CGeSi$_2$ (space group #26), neutral Ge-on-Si antisite (site 3 of 4), 32-atom supercell by HSE -> density of states within about 0.4 eV of the Fermi level 0.042 states/eV per atom
ordered PtSe$_{1.4}$Te$_{0.6}$ (space group #1), Sb substitutional on Te (site 3 of 3), 1/6 substitution by PET-OMat-S (machine-learned potential) (remark: doubtful: it includes the strain energy of another functional's geometry) -> substitution energy 0.12 eV
ScNi2Au (space group P4/mmm), neutral Au-on-Ni antisite, 32-atom cell, from the pure elements by r²SCAN -> defect formation energy 0.55 eV
GeRuTi (space group #62), neutral Ru-on-Ti antisite, 24-atom supercell by GGA-PBEsol -> density of states within about 0.4 eV of the Fermi level 0.593 states/eV per atom
Ir$_5$SrZn$_7$ (space group #5), Al substitutional on Zn (next to 4 Ir and 6 Zn), 1/14 substitution by HSE -> density of states within about 0.4 eV of the Fermi level 0.378 states/eV per atom
BaMgPdAl (space group R3m), (11-20) surface, 8.9 Å film by HSE12s -> theoretical band gap 0.00 eV
MgSi2O5 (space group Cmcm) by HSE12s -> theoretical smallest direct gap 7.249 eV, hole mass (harmonic mean over directions) 2.668 m_e
Al$_3$Co$_2$Pd (space group #123), neutral Co vacancy, pure-element reservoirs, 24-atom supercell by SCAN (remark: doubtful: it includes the strain energy of another functional's geometry) -> defect formation energy 1.70 eV
As$_4$Cu$_4$Sr$_3$ (space group #164) by vdW-DF3-opt1 -> density of states within about 0.4 eV of the Fermi level 0.373 states/eV per atom
LaLi$_2$O$_4$Sb (space group #74) by r²SCAN -> energy of formation -2.29 eV/atom
Ba8IrO2 (space group P-1) by GGA-PBEsol -> density of states within about 0.4 eV of the Fermi level 0.900 states/eV per atom
Ba$_3$Cu$_2$O$_5$ (space group #71), (010) surface, 8.1 Å thin film by r²SCAN -> surface energy 0.73 J/m2
Ca$_2$GaPt$_2$Sn$_3$ (space group #8), (010) surface, 8.7 Å thin film by GGA-PBEsol -> density of states within about 0.2 eV of the Fermi level 0.400 states/eV per atom
Ge2Si (space group Pmm2), neutral Ge vacancy (site 5 of 8), 48-atom cell, Si-rich by r²SCAN -> defect formation energy 3.37 eV
chalcostibite CuS$_2$Sb by r²SCAN -> lattice constant a 6.083 Å, lattice constant b 3.792 Å, lattice constant c 14.56 Å; vs measured: a = 6.018, b = 3.796, c = 14.495 Å (diffraction, on the paper's own axes)
Nb$_{14}$WZn (space group #123), neutral interstitial H, pure-element reservoirs, 32-atom supercell by r²SCAN -> defect formation energy -0.43 eV
As$_8$Cd$_4$GeSn$_3$ (space group #5) by r²SCAN -> theoretical band gap 0.00 eV
MgVO3 (space group Cmcm), Mo substituting for V, 1 in 6 by DFT-LDA (remark: doubtful: it includes the strain energy of another functional's geometry) -> substitution energy 2.90 eV
ordered Sc$_{0.5}$Al$_{0.5}$N (space group #115) by r²SCAN0 -> volume 12.3 Å³/atom
PtAuAg2 (space group Pmm2), Zn substituting for Ag (next to 6 Ag, 4 Au and 2 Pt), 1 in 16 by r²SCAN+rVV10 -> density of states within about 0.4 eV of the Fermi level 0.337 states/eV per atom
Pt3TiNi2Al9 (space group R3) by DFT-LDA -> energy of formation -0.62 eV/atom
InPd$_2$Zr (space group #225), (110) surface, 9.2 Å thin film by r²SCAN -> mean distance to the nearest neighbour 2.751 Å, distance between the film's outermost nuclei 7.081 Å, shortest distance between two atoms 2.713 Å
RuTa$_3$W$_2$ (space group #123), (110) surface, 4.5 Å thin film by vdW-DF2 (remark: doubtful: it includes the strain energy of another functional's geometry) -> surface energy 2.31 J/m2
Cs2WO2F4 (space group C2/m), N substituting for O, 1 in 8 by r²SCAN -> lattice constant a 11.13 Å, lattice constant b 6.276 Å, lattice constant c 4.986 Å, mean distance from the doped site to its nearest neighbour 1.820 Å, change in volume per atom 1.099 %
Nb$_4$Si$_3$Ta (space group #15), neutral Ta-on-Nb antisite, 32-atom supercell by r²SCAN -> mean outward shift of the defect site's first shell of neighbours -0.003 Å, largest shift of a host atom 0.009 Å
Cs2KCrBr6 (space group Fm-3m), (110) surface, 7.9 Å film by r²SCAN -> electron affinity 3.88 eV
Ti2CoZn (space group P4/mmm), (110) surface, 4.2 Å film by HSE -> density of states within about 0.2 eV of the Fermi level 0.663 states/eV per atom
Y6P5As (space group C2/m) by GGA-PBEsol -> density of states within about 0.4 eV of the Fermi level 0.133 states/eV per atom, shear modulus (Hill average) 60.43 GPa, Young's modulus (Hill average) 148.2 GPa, Poisson's ratio (Hill average) 0.226, longitudinal speed of sound in a polycrystal 6.000 km/s, transverse speed of sound in a polycrystal 3.570 km/s
BiCoLa$_4$Sn (space group #11), neutral Sn vacancy, 28-atom supercell by GGA-PBEsol (remark: doubtful: it relaxed to a cell whose proportions differ from the given one's by over 8%) -> density of states within about 0.4 eV of the Fermi level 0.838 states/eV per atom
Fe$_2$NiPt$_3$ (space group #123), (110) surface, 5.7 Å thin film by EAM (force field) -> surface energy 2.60 J/m2
BaIr$_4$Si$_4$ (space group #87), (001) surface, 6.1 Å thin film by r²SCAN -> mean distance to the nearest neighbour 2.446 Å, distance between the film's outermost nuclei 4.478 Å, shortest distance between two atoms 2.300 Å
BaNi$_4$O$_8$ (space group #166), Bi substitutional on Ni (site 1 of 2), 25% Bi doping by PBEsol+SOC -> density of states within about 0.4 eV of the Fermi level 0.240 states/eV per atom, net spin moment of the cell 2.997 μB, largest spin moment on one atom 0.697 μB, largest orbital moment on one atom, in size 0.060 μB